First-principles data

V3WAl2C2 (P3m1), Mn substituting for V (site 3 of 3), 1 in 12
functional: r2SCAN+rVV10
remark: doubtful
net spin magnetization integrated over the cell: 2.692 Bohr magnetons

UCuPO (P4/nmm)
functional: r²SCAN
DOS near E_F (about ±0.2 eV): 0.721 states/eV per atom
spin polarisation in the vicinity of the Fermi level: 95.58 %
highest spin moment of any atom: 2.045 Bohr magnetons
expt.: ordered moment = 2.42 μB (for U, 2 K, neutron powder diffraction)

In2Ga4P3Sb3 (P3m1, #156), neutral Ga_P (next to 3 Ga and 1 In), 48-atom cell, from the pure elements
functional: AM05
remark: doubtful: it includes the strain energy of another functional's geometry
E_form: 1.2 eV

Ni3Bi2Te2, (001)-oriented film, about 12 Å thick (on the ordered crystal's own axes)
functional: v2-sregTM
DOS near E_F (about ±0.2 eV): 0.604 states/eV per atom

Y6As2PTe3 (P-1), Cl substituting for Te (site 2 of 2), 1 in 9
functional: r2SCAN+SOC
DOS near E_F (about ±0.4 eV): 0.353 states/eV per atom

BaSnBi2, (001)-oriented film, about 9 Å thick (on the ordered crystal's own axes), with P for the outermost Bi
functional: PBEsol+D3(BJ)
remark: doubtful: the cells may differ in a second way, such as a distortion that only some of them made, so their differences needn't come from the stated change
WF: 3.7 eV

SrS3 (P-421m), (100) surface, 16.6 Å film
functional: HSE06
mean nearest-neighbour distance: 2.305 angstrom
separation of the film's two opposite outermost atomic planes: 16.04 angstrom
min. internuclear distance: 2.047 angstrom

Ag3Cu2 (R-3m, #166)
functional: vdW-DF3-opt1
remark: doubtful: it includes the strain energy of another functional's geometry
heat of formation: 0.1 eV atom⁻¹

BaRuRhP2 (I-4m2, #119), neutral B_i, 25-atom cell, from the pure elements
functional: HSE06
remark: doubtful: it includes the strain energy of another functional's geometry
E_form: 1.2 eV

Ca3Pd (Pnma, #62), (010)-oriented surface, 9.6 Å film
functional: MACE-MPA-0 (machine-learned potential)
specific surface energy: 0.4 J/m²

Ru5Rh, (100)-oriented film, about 12 Å thick ({10-11} on the underlying hexagonal axes)
functional: HISS
WF: 5.1 eV

Zr4Ti3N7 (P-1, #2), Fe_Ti (site 2 of 2), 1 in 6
functional: LDA
remark: doubtful: it includes the strain energy of another functional's geometry
ΔE_sub: 4.1 eV